At the DFT-PBEsol level, Ru5Mo3 (P-6m2) shows a cell volume per atom of 14.1 Å^3/atom. According to SevenNet-0 (machine-learned potential), ordered Ba0.5Ca0.5O2 (Cmmm) has a cell volume per atom of 15.1 Å^3/atom. According to SevenNet-0 (machine-learned potential), CuTeF6 (Fm-3m) has a cell volume per atom of 17.3 Å^3/atom. According to DFT-HSE06, GaRh2Co4Mo (P4/mmm) has a cell volume per atom of 11.9 Å^3/atom. According to optPBE-vdW, CoRuTa6 (Pm-3) has a cell volume per atom of 16.9 Å^3/atom. According to r2SCAN0, magnesium silicide (Fm-3m) (under biaxial strain of -2% in the (111) plane) has a cell volume per atom of 20.3 Å^3/atom. In experiments on unstrained Mg2Si (Fm-3m), the volume is 21.34 Å³/atom (diffraction). According to DFT-HSE06, ordered ScTe0.5S0.5 (P6_3/mmc) has a cell volume per atom of 20.7 Å^3/atom. At the rSCAN level, wurtzite aluminum antimonide (under biaxial strain of -0.75% in the (0001) plane) shows a cell volume per atom of 29.1 Å^3/atom. As measured, unstrained AlSb (F-43m) has a volume of 28.86 Å³/atom (diffraction). According to PET-OMat-S+D3(BJ) (machine-learned potential), Er2Ba2O5 (C2/m) (under biaxial strain of +1.5% in the (010) plane) has a cell volume per atom of 17.4 Å^3/atom. At the DFT-PBEsol level, YRbS2 (R-3m) shows a cell volume per atom of 26.4 Å^3/atom. In experiments on it, the volume is 26.95 Å³/atom (302 K, diffraction). At the r2SCAN+SOC level, Cu2HgSnSe2STe (Cm) shows a cell volume per atom of 25.0 Å^3/atom. At the DFT-r2SCAN level, NbVMo (P3m1) shows a cell volume per atom of 15.6 Å^3/atom. According to DFT-r2SCAN, RuMn5 (Cmmm) (remark: doubtful: it relaxed to a cell whose proportions differ from the given one's by over 8%) has a cell volume per atom of 13.5 Å^3/atom. According to DFT-r2SCAN, Al2YSc3N6 (P-3m1) has a cell volume per atom of 10.9 Å^3/atom. According to B3LYP, lanthanum yttrium oxide (P2_1/m) has a cell volume per atom of 19.2 Å^3/atom. At the DFT-HSE06 level, SnTi (P6_3/mmc) shows a cell volume per atom of 22.0 Å^3/atom.